Simulation summary

With PBEsol+SOC, we obtain for Y2Mn2CSi2 (space group C2/m) (pressure: 1.5 GPa) a net magnetization of 0.26 μB/atom.
Calculations on Sc2CS (space group R3m) with GGA-PBEsol yield a bulk modulus B of 132 GPa.
Calculations on Sr6ZrO8 (space group Fm-3m) (+4.5% uniaxial deformation along [111]) with r²SCAN yield a lattice parameter along the a axis of 10.23 Å, a density of 4.624 g/cc, a mean nearest-neighbour (NN) spacing of 2.362 Å, a distance from strontium to the closest atom in its first coordination shell of 2.541 Å, a first-shell Sr bond distance (max.) of 2.620 Å and an average transverse strain of -0.973 %.
With LDA, we obtain for Ca3Al2O6 (space group I4/mmm) an average volume per atom of 11.1 Å³ per atom. Experimentally, Ca3Al2O6 (Pm-3m) has a volume of 13.43 Å³/atom (diffraction).
Calculations on SnSi3S8 (space group P-4) with r²SCAN yield a formation energy from the elements of -0.67 eV/atom.
With MACE-MPA-0+D3(BJ) (machine-learned potential), we obtain for Hg5Se2Te3 (space group R3m) a frequency of the lowest Γ-point optical mode (negative values denote imaginary frequencies) of 16.69 cm-1.
With r²SCAN, we obtain for Ba4Au2CuAgAs4 (space group Imm2) an average volume per atom of 27.1 Å³ per atom.
With r²SCAN, we obtain for Au6MgAl (space group Fm-3m) a frequency of the lowest Γ-point optical mode (negative values denote imaginary frequencies) of -27.68 cm-1.
With GGA-PBEsol, we obtain for SrMoIr (space group P4/nmm) (remark: without LO-TO splitting) a top zone-centre optical mode of 264 cm-1.
With r2SCAN+rVV10, we obtain for RhCoP (space group P4/nmm) an average volume per atom of 11.7 Å³ per atom.
With GGA-PBEsol, we obtain for ZnIn3PTe3Se (space group P1) a formation energy from the elements of -0.34 eV/atom.
Calculations on Pd2Au2Al (space group I4/mmm) with r²SCAN yield a ρλ figure of merit for c-axis transport of 12.56 10⁻¹⁶ Ω m².
With r2SCAN+D3(BJ), we obtain for γ′-GaSe (pressure: 1 GPa) a theoretical minimum vertical band gap of 1.297 eV. Measurements on GaSe (ε, P-6m2) at ambient pressure find a smallest direct gap of 2.13 eV (single crystal, 4.2 K, magneto-optical absorption).
With r²SCAN, we obtain for Ti4RhPd (space group P4/mmm) (-3% biaxial strain in the (001) plane) a near-Fermi-level density of states (DOS, window half-width ≈ 0.2 eV) of 0.583 states/eV per atom, a strain energy per atom of 12.95 meV per atom and an average of the two in-plane principal stresses (tension taken as positive) of -3.831 GPa.
With r²SCAN, we obtain for BaAg2S2 (space group I41/amd) a frequency of the lowest Γ-point optical mode (negative values denote imaginary frequencies) of 21.01 cm-1.
Calculations on Cd3SSeTe (space group Imm2) with PET-OMat-S (machine-learned potential) yield a formation energy from the elements of -0.56 eV/atom.